Computed values

We ran r²SCAN on yavapaiite-type SrGeP$_2$O$_8$ (C2/m) and found that its Ge-site bond length averaged over the 6 nearest neighbours is 1.871 Å.
When Al$_4$PAs$_2$Sb (I$\bar{4}$2m) is calculated with HISS+SOC, the calculated minimum direct energy gap is 1.994 eV.
When Rb$_2$AuAgS$_2$ (C2/m) is calculated with GGA-PBEsol, the electron effective mass is 0.32 m0.
We ran MACE-MPA-0 (machine-learned potential) on Pb$_5$Si$_3$ (Pm) and found that its ΔH$_f$ is 0.42 eV per atom.
When MgAu2O4 (I41/a) is calculated with GGA-PBEsol, the volume per atom is 11.7 Å³ per atom.
When BSi$_2$Bi (I$\bar{4}$2d) is calculated with HSEsol+SOC, the calculated bandgap is 0.00 eV.
We ran r²SCAN on NiCuSb$_2$ (P$\bar{3}$m1) (biaxially strained by +2% in the (11$\bar{2}$0) plane) and found that its lowest zone-center optical phonon frequency (negative if imaginary) is 101.6 cm-1.
When Ta$_2$WNi (P4/mmm) is calculated with GGA-PBEsol, the calculated bandgap is 0.00 eV.
We ran HSE06 on YCuAs (P$\bar{6}$m2) (remark: doubtful: it includes the strain energy of another functional's geometry) and found that its ΔH$_f$ is -1.05 eV per atom.
When WMoSn (I4/mmm) (biaxially strained by +1% in the (001) plane, cell otherwise fixed) is calculated with WC, the density of states within about 0.2 eV of the Fermi energy is 0.366 states/eV per atom.
We ran r²SCAN on tetragonal scheelite BiVO4 (I41/a) (+1.5% biaxial strain in the (110) plane) (remark: without LO-TO splitting) and found that its highest Γ-point phonon frequency is 826 cm-1. Experiment gives unstrained BiVO4 (C2/c) a highest zone-centre phonon of 831 cm⁻¹ (295 K, Raman scattering).
When Ag$_2$B$_2$TeS$_2$Se (C2) is calculated with HSE06, the calculated minimum direct energy gap is 2.303 eV.
When TiNi$_3$ (Pm$\bar{3}$m) (cell parameters taken from TiRh$_3$) is calculated with GAM, the total magnetic moment per atom is 0.00 Bohr magnetons per atom.
When Be$_2$Mg$_2$SeTe$_3$ (P$\bar{4}$m2) (cell parameters taken from Be$_2$Mg$_2$STe$_3$) is calculated with GGA-PBEsol, the calculated minimum direct energy gap is 1.800 eV.
When Cr$_5$W (C2/m) is calculated with GGA-PBEsol, the calculated bandgap is 0.00 eV.
We ran GGA-PBEsol on LiIO$_3$ (Pmn2$_1$) and found that its volume per atom is 14.6 Å³ per atom. In the lab, LiIO3 (P42/n) shows a volume of 14.49 Å³/atom (diffraction).